DFT results

Pr2NiO4 (I4/mmm)
functional: r2SCAN+U
mean atomic volume: 13 A^3/atom
observed: Pr2NiO4 (Cmce): volume = 13.16 Å³/atom (diffraction)